First-principles data

formula & space group & system & lab value & method & remark & result \\
\hline
ordered Zr₀.₅Ti₀.₅TaMo₃ & No. 38 & -1.5% biaxial strain in (001), no Poisson relaxation & - & GGA-PBEsol & - & calculated energy band gap 0.00 eV \\
Zr₂PdN & No. 166 & keeping the Ti₂PdN lattice & - & GGA-PBEsol & - & DOS within ~0.2 eV of E_F 0.519 states/eV per atom; ⟨v_F⟩ 4.238 10⁵ m/s; unscreened plasma energy averaged over polarisation directions 4.943 eV; intraband plasma energy for polarisation parallel to the basal plane 5.617 eV; ⟨ρλ⟩ (orientational average) 9.892 10⁻¹⁶ Ω m²; ρλ figure of merit for basal-plane transport 7.732 10⁻¹⁶ Ω m² \\
InP (indium phosphide) & - & - & thermal conductivity = 68 W/(m K) (300 K, handbook value) & r²SCAN & - & mean κ_lat (T = 300 K) 80.75 W/mK; orientation-averaged phonon thermal conductivity at room temperature for isotopically pure material 81.64 W/mK \\
Ga₄SnSb₂Se & No. 121 & - & - & HSE & - & calculated energy band gap 0.56 eV \\
CdZn₅SSe₅ & No. 8 & shear strain of +3.6% between the [001] and [010] directions & - & GGA-PBEsol & - & lowest optical-branch frequency at the BZ center (negative for an imaginary mode) 37.98 cm^-1 \\
GaAl₂As₃ & No. 119 & - & - & LDA & - & volume per atom 22.4 Å³ per atom \\
Rb3YI6 & R-3 & - & - & LAK & - & E_f -1.83 eV/atom \\
MgPbSe₂ & No. 164 & - & - & r²SCAN & - & m_e* 0.28 m_e \\
CsRb₂I₃ & No. 164 & - & - & LDA & doubtful: it includes the strain energy of another functional's geometry & E_f -1.76 eV/atom \\
ordered Si₀.₅Ge₀.₁₂₅Sn₀.₃₇₅ & No. 3 & - & - & GFN1-xTB (tight binding) & - & Hill-averaged shear modulus G_H 22.39 GPa; polycrystalline Young's modulus (Hill) 60.63 GPa; Voigt-Reuss-Hill Poisson ratio ν_VRH 0.354; calculated Vickers hardness (empirical relation) 3.381 GPa; aggregate compressional wave velocity V_P 4.674 km s⁻¹; S-wave velocity of the polycrystalline material 2.223 km s⁻¹ \\
Hg2Cd3S4Se & R3m & +2% biaxial strain in the (0001) plane & - & GGA-PBEsol & - & volume per atom 26.2 Å³ per atom \\
InGaPSb & Cc & - & - & HSE & - & average distance between In and its 4 nearest neighbours 2.688 Å; average distance between Ga and its 4 nearest neighbours 2.522 Å \\
In₄Al₂AsP₅ & No. 156 & - & - & r²SCAN & - & m_e* 0.11 m_e \\
V₂O₅ (vanadium pentoxide) & No. 2 & uniaxially strained by +1% along [100] & - & HSE06+D3(BJ) & - & lowest optical-branch frequency at the BZ center (negative for an imaginary mode) 76.74 cm^-1 \\
ZrMo₃C₄ & No. 139 & - & - & r²SCAN+D3(BJ)-ATM & - & DOS within ~0.2 eV of E_F 0.536 states/eV per atom \\
Ca₃CuSn₂ & No. 123 & - & - & r²SCAN+SOC & - & volume per atom 25.9 Å³ per atom \\
MoRhCu & Imm2 & - & - & HSEsol & - & DOS within ~0.2 eV of E_F 0.456 states/eV per atom; ⟨v_F⟩ 6.010 10⁵ m/s \\
ordered YPdCd₀.₅Hg₀.₅Ge₂ & No. 21 & - & - & GGA-PBEsol & - & E_f -0.56 eV/atom \\
RuPt & No. 164 & - & - & LDA & - & volume per atom 14.0 Å³ per atom \\
Pd₃Zn & No. 221 & ε_biax = +1.5% in the (001) plane & - & GGA-PBEsol & - & lowest optical-branch frequency at the BZ center (negative for an imaginary mode) 129.0 cm^-1 \\
ordered In₀.₅Al₀.₅N & No. 115 & at 1.5 gigapascals & - & GGA-PBEsol & doubtful & static dielectric constant ε_0 10.8 \\
ScRh2NiB & P4/mmm & - & - & MS0 & - & E_f -0.70 eV/atom \\
BeHg₂ZnTe₄ & No. 160 & ε_biax = -1.2% in the (101̄0) plane & - & r²SCAN & - & volume per atom 30.0 Å³ per atom \\
MgHg2MnTe4 & P-4m2 & - & - & WC & not the ground state & DOS within ~0.2 eV of E_F 0.035 states/eV per atom; degree of spin polarisation around E_F 79.17 %; maximum local spin moment 4.088 μ_B \\
KIrTe2 & P-3m1 & - & - & r²SCAN & - & E_f -0.67 eV/atom \\
Pt₂CuAl₂ & No. 156 & keeping the Ni₂CuAl₂ lattice & - & r²SCAN & - & average nearest-neighbor distance 2.328 Å; mean Pt-site bond distance (CN = 11) 2.522 Å \\
Al₃P₂As & No. 44 & ε_biax = +1.5% in the (100) plane & - & r²SCAN & - & energy relative to the unstrained structure 5.328 meV atom⁻¹; average in-plane stress (σ_xx + σ_yy)/2 (tensile > 0) 2.651 GPa \\
Pd₅In & No. 123 & - & - & PET-OMAD-S (machine-learned potential) & without LO-TO splitting & highest-frequency Γ mode without LO–TO splitting 197 cm^-1 \\
LiSeS₇ & No. 8 & - & - & vdW-DF2 & - & DOS within ~0.2 eV of E_F 0.333 states/eV per atom \\
LaRhP & No. 194 & - & - & LDA & doubtful: the average over energy may be far from the value at the Fermi level itself, and can even change the other way & DOS within ~0.2 eV of E_F 0.887 states/eV per atom \\
Ti₂MnRu & No. 225 & - & - & r²SCAN & doubtful & net spin moment 0.17 μB per atom \\
YPdAl5 & P4/mmm & - & - & BLYP & - & volume per atom 19.3 Å³ per atom \\